First-principles data

titanium(IV) telluride (Fd-3m, #227), cell parameters taken from SnTe2 by DFT-HSE06 -> calculated energy band gap 0.00 eV; vs lab value: unstrained TiTe2 (P-3m1): band gap = 0 eV (metallic, no gap)
ordered ReS0.5Se1.5, ultrathin sheet, cell parameters taken from W2SSe3 by DFT-PBEsol -> density of states N(E) averaged over approximately EF ± 0.2 eV 0.348 states/eV per atom
KTiOSe (Pmm2, #25) by SCAN -> total magnetic moment per atom 0.25 Bohr magnetons per atom
Ga2Al2SbAs3 (R3m), +4.5% biaxial strain in the (11-20) plane, other dimensions held by GFN1-xTB (tight binding) -> strain-induced change in total energy 37.86 meV atom⁻¹, average in-plane stress (tensile positive) 5.104 GPa
MgZn4CdS6 (C2, #5) by MACE-MPA-0 (machine-learned potential) -> average volume per atom 21.6 A^3/atom
Na2MgCd (P63/mmc) by DFT (LDA) (remark: without LO-TO splitting) -> top zone-centre optical mode 205 cm^-1
GeSi5 (C2/m, #12), -0.5% uniaxial strain parallel to [001] by PET-OMAD-S (machine-learned potential) -> average volume per atom 20.4 A^3/atom
3R-copper aluminum dioxide by rigid-ion Morse (force field) -> average volume per atom 9.8 A^3/atom; vs lab value: volume = 10.04 Å³/atom (diffraction)
LiFeNbO4 (Imma, #74) by PET-OMat-S (machine-learned potential) (remark: without LO-TO splitting) -> top zone-centre optical mode 654 cm^-1
Zn2PCl (P3m1, #156) by SevenNet-l3i5+D3(BJ) (machine-learned potential) -> incompressibility 34 GPa
ScRuGe (P-62m), -3.6% biaxial strain in the (0001) plane by DFT-r2SCAN (remark: doubtful) -> density of states N(E) averaged over approximately EF ± 0.2 eV 0.445 states/eV per atom
lanthanum aluminum germanide (I41md, #109) by DFT (LDA) -> density 5.919 g cm⁻³, average nearest-neighbor distance 2.705 Å, a 4.278 Å, lattice constant c 14.62 Å, ⟨dNN⟩ (La site, 12-fold coordination) 3.255 Å; vs lab value: a = 4.339, c = 14.821 Å (tetragonal, ordered alpha-ThSi2 derivative, single crystal, 300 K, powder XRD)
Ga2AlN3 (Cc, #9), -3% (001) biaxial strain, out-of-plane dimension fixed by DFT-r2SCAN -> calculated minimum direct band gap 3.268 eV; vs lab value: Ga2AlN3 (alloy, P63mc): band gap = 4.09 eV (film, photoluminescence peak)
ordered CdS0.75Se0.25 (Cm, #8), -1.5% isotropic strain within the (001) plane by Stillinger-Weber (force field) -> average volume per atom 25.0 A^3/atom
ordered Ge0.2Si0.8C (R3m, #160), +1.5% isotropic strain within the (0001) plane by DFT-PBE -> electron effective mass 0.33 m₀
HfSnO4 (P4/mmm, #123) by DFT-r2SCAN -> directionally averaged hole effective mass (harmonic mean) 0.898 m₀
ZrTa2Si6 (C222, #21), -1.6% isotropic strain within the (010) plane by SevenNet-l3i5 (machine-learned potential) -> average volume per atom 15.0 A^3/atom
LaCo2As2 (I4/mmm) by DFT-PBEsol -> total magnetic moment per atom 0.33 Bohr magnetons per atom; vs lab value: net moment = 0.176 μB/atom (with 1.98 Co atoms per formula unit, at 10 K, from the magnetisation in a field, on a polycrystal)
silver(I) nitrite (Imm2, #44) by DFT-PBEsol (remark: doubtful) -> a 3.328 Å, lattice parameter b 6.415 Å, ⟨dNN⟩ (Ag site, 7-fold coordination) 2.557 Å; vs lab value: a = 3.528, b = 6.172, c = 5.181 Å (diffraction, on the paper's own axes)
Mg2Cd2Zn3O7 (R3m, #160), +1.2% isotropic strain within the (0001) plane by DFT-PBE -> lattice strain perpendicular to the (0001) planes -0.873 %
hexagonal mercury monoxide, +1.5% (0001) biaxial strain, out-of-plane dimension fixed by GW (G₀W₀@PBE) -> calculated minimum direct band gap 2.336 eV
Al5PAs3Sb (Cm) by GFN1-xTB (tight binding) (remark: without LO-TO splitting) -> top zone-centre optical mode 407 cm^-1
ordered Sn0.75Si0.25C (P-43m, #215), -2.4% isotropic strain within the (001) plane by DFT-HSE06 -> calculated minimum direct band gap 2.268 eV
Hf5SnN6 (C2/m, #12), +2.4% (010) biaxial strain, out-of-plane dimension fixed by vdW-DF-cx -> density of states N(E) averaged over approximately EF ± 0.4 eV 0.285 states/eV per atom
Ni3Cu3Sn2 (Amm2), -4.5% biaxial strain in the (001) plane by PET-OMat-S (machine-learned potential) -> strain-induced change in total energy 32.60 meV atom⁻¹, average in-plane stress (tensile positive) -8.472 GPa
ZnSc2S2Se2 (Cmm2, #35), cell parameters taken from ZnAl2S2Se2 by HSEsol -> calculated minimum direct band gap 2.706 eV
cubic CsPbBr3 (Pm-3m), -3% uniaxial strain along [110] by DFT-PBEsol -> average volume per atom 40.0 A^3/atom; vs lab value: unstrained CsPbBr3 (Pm-3m): volume = 40.45 Å³/atom (diffraction)
GeBiSbS4, sheet by DFT-PBEsol (remark: doubtful) -> ionisation energy 5.99 eV
cobalt metal (Fm-3m, #225) by MACE-MPA-0 (machine-learned potential) -> average volume per atom 10.9 A^3/atom; vs lab value: volume = 11.17 Å³/atom (diffraction)
ScRuAl2O6 (R3, #146) by DFT-PBEsol -> density of states N(E) averaged over approximately EF ± 0.2 eV 0.544 states/eV per atom, spin polarization P close to the Fermi level -99.44 %, maximum site-projected spin moment 0.762 μ_B
Sn3SiO8 (Pmm2) by MACE-MPA-0 (machine-learned potential) -> E_form -1.96 eV atom⁻¹
chromium monocarbide (Fm-3m, #225) by SCAN -> average volume per atom 8.3 A^3/atom